Calculated properties

PET-OMAD-S (machine-learned potential) run on tetragonal SrMgIn2Al intermetallic in I-4m2 finished: formation energy = -0.29 eV per atom
r²SCAN run on B3PAsSb in P3m1, at 8 GPa finished: lattice constant a = 3.379 Å, lattice constant c = 8.316 Å, density = 5.253 g/cm³, mean distance to the nearest neighbour = 2.013 Å, shortest distance from B to its first shell of neighbours = 1.896 Å, longest distance from B to its first shell of neighbours = 2.238 Å
MS-PBEl run on orthorhombic barium nickel silicide Ba2NiSi3 in Pmm2 finished: density of states within about 0.2 eV of the Fermi level = 0.530 states/eV per atom
LDA run on trigonal BaClLuO6 in P312 (remark: doubtful: it includes the strain energy of another functional's geometry) finished: formation energy = -1.69 eV per atom
vdW-DF-cx run on BaZnLa2O5 in Immm (remark: doubtful: it includes the strain energy of another functional's geometry) finished: formation energy = -3.06 eV per atom
LDA run on tetragonal rubidium potassium technetium oxide Rb2KTcO4 in I-4, at 10 GPa finished: volume = 15.4 Å³ per atom
GGA-PBEsol run on AlB2-type chromium diboride in P6/mmm, under biaxial strain of +0.75% in the (11-20) plane finished: magnetic moment = 0.22 μB per atom
r2SCAN+rVV10+SOC run on trigonal PtZn2 intermetallic in P-3m1 (remark: doubtful) finished: mean Fermi velocity = 8.037 10⁵ m/s
HSE06 run on NaInS2 in R3m finished: calculated smallest direct gap = 2.953 eV
HSE06 run on tetragonal LaNiBi2 intermetallic in P4/nmm finished: calculated band gap = 0.00 eV
GGA-PBEsol run on rhombohedral Zr2Co3Al intermetallic in R-3m finished: density of states within about 0.4 eV of the Fermi level = 1.042 states/eV per atom
AM05 run on Li4CuNCl2 in Immm (remark: doubtful) finished: hole mass (harmonic mean over directions) = 1.060 m_e
r²SCAN run on hexagonal VN (vanadium nitride) in P-62m finished: volume = 9.2 Å³ per atom; vs measured: VN (Fm-3m): volume = 8.77 Å³/atom (diffraction)
GGA-PBEsol run on orthorhombic calcium copper sulfide Ca2CuS3 in Immm finished: lowest optical phonon at the zone centre (negative if imaginary) = 79.78 cm⁻¹
r²SCAN run on tetragonal Nb2IrPt5 intermetallic in I4/mmm, -3% uniaxial strain parallel to [100] finished: density of states within about 0.2 eV of the Fermi level = 0.877 states/eV per atom, energy relative to the unstrained cell = 16.36 meV/atom, uniaxial stress, positive in tension = -11.92 GPa
LDA+SOC run on rhombohedral BaPdAgCd intermetallic in R3m, cell parameters taken from BaPdAgIn finished: calculated band gap = 0.00 eV
r2SCAN+rVV10 run on trigonal chromium gallium sulfide CrGa2S4 in P-3m1, under biaxial strain of -1.5% in the (0001) plane finished: lattice constant a = 3.611 Å, lattice constant c = 12.26 Å, density = 3.833 g/cm³, mean distance to the nearest neighbour = 2.289 Å, shortest distance from Cr to its first shell of neighbours = 2.462 Å, longest distance from Cr to its first shell of neighbours = 2.462 Å; vs measured: unstrained CrGa2S4 (spinel, Fd-3m): density = 4.31 g/cm³ (X-ray density)
PET-OMat-S (machine-learned potential) run on monoclinic AlAs3In3Sb in Cm finished: shear modulus (Hill average) = 25.55 GPa, Young's modulus (Hill average) = 65.14 GPa, Poisson's ratio (Hill average) = 0.275, Vickers hardness (empirical estimate) = 3.859 GPa, longitudinal speed of sound in a polycrystal = 4.039 km/s, transverse speed of sound in a polycrystal = 2.252 km/s
DD-RSH-CAM run on orthorhombic SnO (tin monoxide) in Pmn21 finished: calculated band gap = 2.38 eV; vs measured: SnO (P4/nmm): band gap = 0.7 eV (indirect, optical absorption)
PET-OMat-S (machine-learned potential) run on tetragonal calcium nickel silver silicide CaNiAgSi2 in I-4m2 finished: formation energy = -0.38 eV per atom
rev-vdW-DF2 run on rhombohedral calcium yttrium sulfide CaYS2 in R-3m finished: formation energy = -2.30 eV per atom
r2SCAN+D3(BJ)-ATM run on SnC in P42/mnm, +1% uniaxial strain along [001], other dimensions held (remark: doubtful) finished: static dielectric constant = 12.6
HSE06 run on cubic SrPt4Ag intermetallic in F-43m finished: density of states within about 0.2 eV of the Fermi level = 0.434 states/eV per atom
HSE06 run on orthorhombic CuGaSSe in I212121 finished: calculated band gap = 1.75 eV; vs measured: CuGaSSe (I-42d): band gap = 2.08 eV (experimental value quoted from Samanta)
mBEEF run on Cs2Sr2PBi in P4mm, +1.5% biaxial strain in the (100) plane finished: energy relative to the unstrained cell = 2.024 meV/atom, mean in-plane stress, positive in tension = 0.540 GPa
r²SCAN run on tetragonal Pd2PtAl intermetallic in P4/mmm finished: bulk modulus = 200 GPa
AFQMC run on monoclinic AsB5P2Sb2 in C2 finished: cohesive energy = 4.634 eV/atom
rVV10 run on rhombohedral copper tin bromide Cu2SnBr6 in R-3 finished: bulk modulus = 21 GPa
HSE06+D3(BJ) run on trigonal AsP in P-3m1 (remark: doubtful: it relaxed to a cell whose proportions differ from the given one's by over 8%) finished: volume = 20.2 Å³ per atom
r2SCAN+D3(BJ) run on rhombohedral B2BaGeO6 in R-3, +0.75% uniaxial strain parallel to [0001] finished: static dielectric constant = 9.6
GGA-PBEsol run on monoclinic tungsten trioxide in P21/c, -1% uniaxial strain parallel to [100] (remark: without LO-TO splitting) finished: highest zone-center phonon = 1063 cm⁻¹
PBEsol+DMFT run on SrPbFeNbO6 in F-43m (remark: not the ground state) finished: largest lasting moment of a d shell in the paramagnet = 4.669 μB, largest instantaneous moment of a d shell = 4.700 μB